amorphous MoO3 with 4.1 OH per nm² (a model of molybdenum's native oxide), reaction O-H* + Ru(EtCp)2 → O-Ru(EtCp)* + EtCpH (Ru(EtCp)2 = bis(ethylcyclopentadienyl)ruthenium), 1.46 nm² cell, gas at 10 Pa by transition-state theory on r²SCAN+rVV10 (remark: this method missed its lab check on sticking probabilities; one patch of a glass that a learned potential made) => log10 of the reverse rate constant in s⁻¹ at 250 °C 7.9, log10 of the fraction of impinging molecules that react at 250 °C -5.0
amorphous In-Ga-Zn-O (In:Ga:Zn = 2:1:1), In atom (neighbours O at 2.10, 2.11, 2.20 and 2.22 Å; H at 1.80 Å; nearest metal In at 3.28 Å; 1.8 Å from the defect) at an O vacancy holding one H (charge +1; as H on metal; the missing O was bonded to 3 In and 1 Zn; nearest metals In at 1.9 Å, In at 2.5 Å, Zn at 2.6 Å, In at 2.7 Å and In at 3.3 Å) by DFT (r2SCAN) (remark: such values missed their lab check, which had only other elements; a learned potential made the glass; includes a lasting rearrangement of the glass) => nuclear quadrupole interaction constant C_Q(¹¹⁵In) -240 MHz, quadrupole asymmetry parameter η 0.32
SiBr$_2$I$_2$ adsorbed on the Si-terminated (112) surface of tetragonal MoSi$_2$ by detailed balance with unit sticking on optB88-vdW//rev-vdW-DF2 (remark: the same calculation in rev-vdW-DF2 missed its lab check on binding energies; an adsorbate has partly split) => log₁₀ of the desorption rate coefficient in s⁻¹ at 200 °C -3.5, log₁₀ of the desorption rate coefficient in s⁻¹ at 300 °C -0.1, log₁₀ of the desorption rate coefficient in s⁻¹ at 400 °C 2.3
amorphous Ga-Zn oxide (Ga:Zn = 1:2), O atom (bonded to 4 Zn; 2.94 Å from the defect) at an O vacancy holding one H (charge +1; as H on metal; the missing O was bonded to 1 Ga and 3 Zn; nearest metals Ga at 1.8 Å, Zn at 1.9 Å, Zn at 2.4 Å, Zn at 3.0 Å and Zn at 3.2 Å) by HSE06 on r²SCAN geometries (remark: such values missed their lab check; a learned potential made the glass) => ¹⁷O quadrupole coupling constant (C_Q) 2.34 MHz
dried amorphous SiO2, with strained, exposed Si and 1.4 free OH per nm², S atom (bonded to H and C, and to Si of the surface) of intact adsorbed HexSH, coverage 0.69 per nm² by HSE06 ΔSCF on r²SCAN+rVV10 geometries (remark: its lab check passed, but had no case like this; one small patch, and a learned potential made the glass; the surface is metastable, as it has a lower form) => S 2p3/2 XPS peak position on a binding-energy scale zeroed at the adsorbate-free surface's vacuum level and calibrated with one measured line 170.83 eV
gaseous AlF2Br, name: bromodifluoroaluminium by ωB97M-V//ωB97X-D3(BJ) => energy of the optimised cation relative to the vertically ionised molecule -0.50 eV, ΔE$_{relax}$ (anion, neutral geometry → anion geometry) -0.88 eV
MgZr$_2$ in R$\bar{3}$m by RPBE + Boltzmann transport with electron-phonon scattering (remark: the same calculation in r2SCAN missed its lab check) => a-axis phonon-limited resistivity at 295 K 39.4 μΩ cm, ρ$_{ph}$ along the c axis at 295 K 187 μΩ cm, 295 K lattice-scattering resistivity ρ$_{ph}$ (harmonic mean over the three principal axes) 53.5 μΩ cm, carrier mean free path of the electrons at 295 K, as the ρλ product over the electron-phonon resistivity 4.02 nm
gas-phase dissociation C2H3F → CHF=CH + H, parent molecule: fluoroethylene by r²SCAN-D4//ωB97X-D3(BJ) (remark: not checked against measurements) => dissociation energy at 0 K 4.69 eV
monoclinic HfO$_2$ in P2$_1$/c, (Ba$_\text{Hf}$–N$_\text{O}$) defect complex, charge +2, at a 3-fold site of O, C1 symmetry, local vibrational mode: the highest of 2, mainly a stretch of O-N by PBEsol at r²SCAN's lattice (remark: its lab check passed, but had no case like this) => mode frequency (harmonic) 1096 cm^-1
the product complex of the gas-phase protolysis RhCp(CO)2 + CH3OH → Rh(CH3O)(CO)2 + CpH, singlet by PBE0-D3(BJ)//ωB97X-D3(BJ) (remark: not checked against measurements) => H$_{rel}$ (298 K, separated reactants as zero) 77.4 kJ mol⁻¹
a Si dangling bond (backed by two N and one O) with added Cl near the interface of Si4O5N2 on Si(001), 1.9 Å into the amorphous Si4O5N2 from interface 1 by HISS (remark: one site in one model; the site was built around H, so may be tight; a lower structure may be missing; not checked against measurements) => detachment energy of chlorine as a free atom, with the charge state staying at 0 4.41 eV, energy required to remove Cl as a free atom with E$_F$ at the top of the Si valence band 3.12 eV, binding energy referenced to a single Cl atom in vacuum (Fermi level midway between the Si VBM and CBM, positive for exothermic binding) 3.82 eV, E$_{bind}$ (isolated Cl atom reference, E$_F$ = E$_{CBM}$(Si), > 0 if bound) 4.41 eV
adlayer of atomic Si on Si-terminated C49-TiSi2(021) (axes a < c < b), surface cell area 1.36 nm² by rev-vdW-DF2 (remark: lies above a mixture of thinner and denser layers in rev-vdW-DF2) => work function at an adsorbate density of 11.1 nm⁻² 4.83 eV, average net Bader charge on each adsorbate at 11.1 nm^-2 -0.05 e
SiHBr + I channel of gas-phase SiHBrI dissociation by B2GP-PLYP-D3(BJ)//ωB97X-D3(BJ) (remark: not checked against measurements) => dissociation energy at 0 K 1.96 eV
a-InGaZnO$_4$ obtained at a quenching rate of 270 K ps⁻¹, O atom (bonded to 2 In and 2 Zn; 3.86 Å from the defect) at an O vacancy (charge +2; the missing O was bonded to 1 In, 1 Ga and 2 Zn; nearest metals In at 2.2 Å, Ga at 2.4 Å, Zn at 2.4 Å, Zn at 2.5 Å and In at 3.6 Å) by LAK on r²SCAN geometries (remark: such values missed their lab check; a learned potential made the glass; the sign means little, as η is near 1) => ¹⁷O quadrupole coupling constant (C_Q) 3.58 MHz
Si(111), H-capped at every top Si atom, with Br in place of 2.6 H per nm², removal of one surface atom as SiBr(g), 1.15 nm² surface cell by rev-vdW-DF2//r²SCAN+rVV10 (remark: not checked against measurements; an upper bound) => energy required for removal at the least strongly held site found, any ligands being taken from the surface 5.84 eV
3C-SiC in F-43m by rev-vdW-DF2 => mean atomic volume 10.4 Å³ per atom; vs experimental value: volume 10.35 Å³/atom (diffraction)